DFT results

- Si2GeC (space group P3m1, trigonal): LDA E_form 0.34 eV/atom
- cubic perovskite cesium tin fluoride: PBE mean atomic volume 22.6 Å³ per atom; vs observed: CsSnF3 (P21/c): volume = 22.72 Å³/atom (296 K, diffraction)